LDA (VWN) run on cubic NiCr2S4 (space group Fd-3m) finished: net spin moment = 0.59 Bohr magnetons per atom
GGA-PBEsol run on hexagonal BaScBO3F2 (space group P-62c) finished: wavenumber of the lowest-lying optical phonon at the Brillouin zone centre (negative if imaginary) = 73.80 cm^-1
HSE06@PBE run on monoclinic SnCl4 (space group P2/c), (001) biaxial strain, ε = +0.8% finished: theoretical band gap = 3.77 eV
LDA run on orthorhombic MoFe (space group Cmme), under uniaxial strain of -1% in the [100] direction finished: net spin moment = 1.04 Bohr magnetons per atom
GGA-PBEsol run on cubic BaSrHf2O6 (space group Fm-3m) (remark: doubtful) finished: hole effective mass (harmonic mean over directions) = 1.194 m_0
HSE run on trigonal HgZnSSe (space group P3m1), (0001) biaxial strain, ε = +0.8% finished: theoretical direct gap Eg,dir = 0.837 eV
GGA-PBE run on rhombohedral Li3FeF6 (space group R-3) finished: theoretical band gap = 1.34 eV
PET-OMAD-S (machine-learned potential) run on rhombohedral GaAlAsBi (space group R3m), (11-20) biaxial strain, ε = +1% finished: V/N = 27.6 Å^3/atom
GGA-PBE run on Hf3TiO8 (space group P4/mmm) finished: V/N = 10.7 Å^3/atom
AM05 run on CoAgCu2 (space group Pmm2) finished: V/N = 12.5 Å^3/atom
r²SCAN run on rhombohedral Sr3LaSi8 (space group R32) finished: V/N = 23.1 Å^3/atom
GGA-PBE run on cubic KLaTi2O6 (space group Fm-3m) finished: ρ = 5.052 g/cm³, ⟨dNN⟩ = 2.129 Å
LAK run on monoclinic FeReS4 (space group P2/m) finished: average DOS within approximately ±0.2 eV of the Fermi level = 0.215 states/eV per atom
GGA-PBE run on sinoite (Si2N2O), under uniaxial strain of +1% in the [010] direction finished: V/N = 12.3 Å^3/atom; vs experimental value: unstrained Si2N2O (Cmc21): volume 11.70 Å³/atom (diffraction)
GGA-PBEsol run on monoclinic CO2 (space group C2), (001) biaxial strain, ε = -3% (remark: doubtful) finished: electron effective mass m* = 2.30 m_0
GGA-PBEsol run on ErGa2 (space group P6/mmm), +0.5% biaxial strain in the (10-10) plane finished: average DOS within approximately ±0.2 eV of the Fermi level = 3.313 states/eV per atom, mean magnitude of the group velocity on the Fermi surface = 0.904 10⁵ m/s, degree of spin polarisation around EF = -85.67 %, largest on-site spin moment = 2.466 μB, strain energy per atom = 44.24 meV per atom, direction-averaged in-plane stress σip (positive for tension) = 0.754 GPa